We ran r²SCAN+rVV10 on HfPb₉ (space group P4/mmm, #123) and found that its volume is 29.1 Å³ per atom. We ran r²SCAN on ZrNiBi (space group F4̄3m, #216) and found that its volume is 20.2 Å³ per atom. We ran r²SCAN+rVV10 on Pd2SCl2 (space group I41/amd) and found that its volume is 28.2 Å³ per atom. When Na5PrW4O16 (space group I41/a) is calculated with r²SCAN, the volume is 14.8 Å³ per atom. We ran r²SCAN+rVV10 on Ac₃GaN (space group Pm3̄m, #221) and found that its volume is 29.2 Å³ per atom. When La9Zn (space group P4/mmm) is calculated with r²SCAN, the volume is 34.9 Å³ per atom. We ran r²SCAN on RbNbMoO6 (space group C2) (no spin) and found that its volume is 15.7 Å³ per atom. Experimentally, GaS (P63/mmc) has a volume of 21.57 Å³/atom (diffraction). When GaS (space group R-3m) is calculated with r²SCAN+rVV10, the volume is 21.6 Å³ per atom. We ran rev-vdW-DF2 on PbSnI₄ (space group P3m1, #156) and found that its volume is 41.4 Å³ per atom. As measured, NaAlSiO4 (P63) has a volume of 13.09 Å³/atom (diffraction). We ran r²SCAN+rVV10 on nepheline (NaAlSiO4) (space group P63) and found that its volume is 12.1 Å³ per atom. We ran r²SCAN on MgTh₂N₂S₂ (space group R3̄m, #166) and found that its volume is 19.2 Å³ per atom. In the lab, SnS (Pnma) shows a volume of 24.19 Å³/atom (diffraction). We ran vdW-DF-cx on tin(II) sulfide (space group Pnma, #62) and found that its volume is 23.7 Å³ per atom. We ran r²SCAN on Ni₂AlO₄ (space group Cmmm, #65) and found that its volume is 9.4 Å³ per atom. When InCrF4 (space group P4/mmm) is calculated with r²SCAN, the volume is 15.5 Å³ per atom. We ran r²SCAN on CuMg₃O₄ (space group Cmmm, #65) and found that its volume is 9.4 Å³ per atom. When NaPt3B2 (space group P6/mmm) is calculated with r²SCAN, the volume is 13.6 Å³ per atom. We ran r²SCAN on LiNiGe₂ (space group Pbam, #55) and found that its volume is 14.2 Å³ per atom. We ran r²SCAN on HoCuPH (space group P4/nmm, #129) and found that its volume is 13.6 Å³ per atom. We ran r²SCAN on BiRhO₃ (space group Cmcm, #63) and found that its volume is 12.2 Å³ per atom. Measurements on AgAlTe2 (I-42d) find a volume of 29.31 Å³/atom (diffraction). We ran r²SCAN+rVV10 on silver aluminium telluride (space group P4̄m2, #115) and found that its volume is 30.3 Å³ per atom. In experiments on TiP2S6 (Fdd2), the volume is 24.13 Å³/atom (diffraction). When TiP2S6 (space group Fdd2) is calculated with r²SCAN+rVV10, the volume is 24.8 Å³ per atom. When NaSbP₂S₆ (space group P2₁, #4) is calculated with r²SCAN+rVV10, the volume is 22.7 Å³ per atom. When CaAlBS₄ (space group I4̄, #82) is calculated with r²SCAN, the volume is 19.6 Å³ per atom. When LaYFe₄B₄ (space group P4/mmm, #123) is calculated with r²SCAN, the volume is 12.9 Å³ per atom. We ran r²SCAN+rVV10 on LiSrP (space group P6̄m2, #187) and found that its volume is 22.3 Å³ per atom. When SrPd2Ag3 (space group Cmmm) is calculated with r²SCAN, the volume is 20.3 Å³ per atom. We ran GGA-PBE on KI₄ (space group P4/mcc, #124) and found that its volume is 47.8 Å³ per atom. When Be4IBrF6 (space group C2) is calculated with r²SCAN, the volume is 17.2 Å³ per atom. We ran r²SCAN+rVV10 on Ta₂Te (space group P4/nmm, #129) and found that its volume is 21.5 Å³ per atom. When Tl₂HfF₆ (space group P3̄m1, #164) is calculated with r²SCAN, the volume is 17.2 Å³ per atom. In the lab, Cs3Sc2Cl9 (R-3c) shows a volume of 30.19 Å³/atom (diffraction). When Cs₃Sc₂Cl₉ (space group R3̄c, #167) is calculated with r²SCAN+rVV10, the volume is 29.2 Å³ per atom. When BaNbO₂N (space group Ima2, #46) is calculated with HSE, the volume is 13.8 Å³ per atom.